crystal, space group, case, method, remark, result, experiment
cubic FeNbF6, "Fm-3m, cubic", "under biaxial strain of +1% in the (001) plane, other dimensions fixed", PBEsol, -, density of states within about 0.2 eV of the Fermi energy 0.625 states/eV per atom; spin polarisation near the Fermi level -100 %; largest local spin magnetic moment μ_spin 3.446 Bohr magnetons; elastic strain energy 2.164 meV per atom; mean biaxial stress (tension positive) 1.983 GPa, -
orthorhombic CN6O, "Pnma, orthorhombic", at a pressure of 4 GPa, B3LYP, -, computed lowest direct bandgap 4.994 eV, -
alpha-Li2O, -, "+4.5% strain along [001], no Poisson relaxation", r²SCAN, -, low-frequency dielectric constant 8, "unstrained Li2O (Fm-3m): static permittivity = 8.1 (single crystal, 298 K)"
zinc blende CdSe, -, +2% axial strain in the [110] direction, WC, -, elastic strain energy 1.491 meV per atom; σ_uniaxial (tensile > 0) 0.863 GPa, -
orthorhombic MgZn3O4, "Pmmm, orthorhombic", -, r²SCAN, -, volume 10 Å^3/atom, -
tetragonal InGa2PBi2, "I-4m2, tetragonal", -, r²SCAN, -, volume 30 Å^3/atom, -
trigonal Zr3SSe5, "P3m1, trigonal", at a pressure of 4 GPa, PET-OMAD-S+D3(BJ) (machine-learned potential), -, volume 21 Å^3/atom, -
SrAu2Cd, R-3m, on the lattice of SrAu2In, r²SCAN, -, density of states within about 0.2 eV of the Fermi energy 0.381 states/eV per atom; mean carrier speed at the Fermi energy 8.770 10⁵ m/s; direction-averaged ωp 5.887 eV; basal-plane Drude plasma energy ħω_p 6.727 eV; directionally averaged resistivity–mean free path product 14.56 10⁻¹⁶ Ω m²; ρ0λ within the basal plane 11.57 10⁻¹⁶ Ω m², -
trigonal Ga3AlP2As2, "P3m1, trigonal", +0.8% axial strain in the [1-100] direction, optB88-vdW, -, volume 22 Å^3/atom, -
tetragonal Na2Cd2F4BrCl, "I4mm, tetragonal", -, PBEsol, -, volume 20 Å^3/atom, -
hexagonal RbNbTe2, "P-6m2, hexagonal", -, r²SCAN, without LO-TO splitting, ω_max(Γ) 251 1/cm, -
monoclinic ZnGaAlS2O2, "C2, monoclinic", "under biaxial strain of +2% in the (001) plane, other dimensions fixed", MACE-MPA-0 (machine-learned potential), -, lowest q = 0 optical phonon frequency ν_opt (minus sign if imaginary) 66.35 1/cm, -
trigonal RbInSbH, "P3m1, trigonal", -, PBEsol, -, lowest q = 0 optical phonon frequency ν_opt (minus sign if imaginary) 64.44 1/cm, -
rhombohedral PbAs2Te4, "R-3m, rhombohedral", -, LDA (VWN), -, direction-averaged hole mass mh (harmonic mean) 0.191 m0, -
tetragonal Y2AuCu, "P4/mmm, tetragonal", -, HSE06, -, computed energy band gap 0.0 eV, -
B3 BeSe, -, strained +2.25% in shear between [001] and [110], HSE06, -, computed lowest direct bandgap 5.233 eV, "unstrained BeSe (zincblende, F-43m): smallest direct gap = 5.5 eV (direct gap at zone centre)"
rhombohedral Re2GaC, "R3m, rhombohedral", -, r²SCAN, -, E_form 0.3 eV per atom, -
rhombohedral RuPt2Al4, "R-3m, rhombohedral", -, r²SCAN, -, E_form -1.0 eV per atom, -
rock salt BaTe, -, -, GW (G₀W₀@PBE), -, computed energy band gap 2.5 eV, -
hexagonal TiMoS2Te2, "P-6m2, hexagonal", -, rVV10, -, volume 23 Å^3/atom, -
NiSi2, Cmce, -, HSE06, -, E_form -0.3 eV per atom, NiSi2 (Fm-3m): formation enthalpy = -94.5 kJ/mol (298 K)
orthorhombic Mg3HgO4, "Imm2, orthorhombic", -, PBEsol, -, electron effective mass 0.24 m0, -
orthorhombic Pb4SSe3, "Pmmm, orthorhombic", -, r²SCAN, without LO-TO splitting, ω_max(Γ) 180 1/cm, -
tetragonal MgZn3S4, "P-4m2, tetragonal", -, WC, -, volume 20 Å^3/atom, -
rhombohedral PbGeSi6, "R3m, rhombohedral", -, PBEsol, -, "lowest q = 0 optical phonon frequency ν_opt (minus sign if imaginary) 61.67 1/cm; κl,avg (300 K) 21.54 W m⁻¹ K⁻¹; in-plane (⊥ c) lattice thermal conductivity at room temperature 20.96 W m⁻¹ K⁻¹; c-axis lattice thermal conductivity at room temperature 22.70 W m⁻¹ K⁻¹; κl,avg (300 K, no isotope scattering) 22.42 W m⁻¹ K⁻¹", -
MgS, R3m, on the lattice of MgSe, r²SCAN, without LO-TO splitting, ω_max(Γ) 324 1/cm, unstrained MgS (Fm-3m): highest zone-centre phonon = 240 cm⁻¹ (infrared spectroscopy)
TiCuB, Cmcm, -, r2SCAN+SOC, -, E_form -0.6 eV per atom, -
cubic Co3PdC, "Pm-3m, cubic", -, PBEsol, -, lowest q = 0 optical phonon frequency ν_opt (minus sign if imaginary) -49.51 1/cm, -
monoclinic PbB2Se3S, "C2, monoclinic", -, LDA, -, volume 20 Å^3/atom, -
Rb3AuC4N4, R3c, -, PBEsol, -, elastic tensor component C33 27.20 GPa; elastic tensor component C44 4.54 GPa; ν_VRH 0.341; polycrystalline P-wave velocity 2.345 km s⁻¹; aggregate shear-wave velocity VS 1.151 km s⁻¹; elastic Debye temperature θD 137.1 K, -
tetragonal PdPt3Ni4Ge2Si2, "I4mm, tetragonal", -, r2SCAN+rVV10, -, E_form -0.5 eV per atom, -
rhombohedral BiGaSe3, "R3m, rhombohedral", -, PET-OMAD-S+D3(BJ) (machine-learned potential), -, volume 23 Å^3/atom, -